DFT results

Q: What does r2SCAN meta-GGA give for a (001)-oriented surface of UNb2O7 in Cmcm, no. 63?
A: The E_vac − EF is 4.58 eV.

Task: estimate the r2SCAN meta-GGA result for cubic perovskite strontium manganite.
Answer: calculated direct band gap 0.96 eV
When SrMnO3 (4H hexagonal perovskite, P63/mmc) is measured, the band gap is 2.5 eV (film, UV-Vis transmission).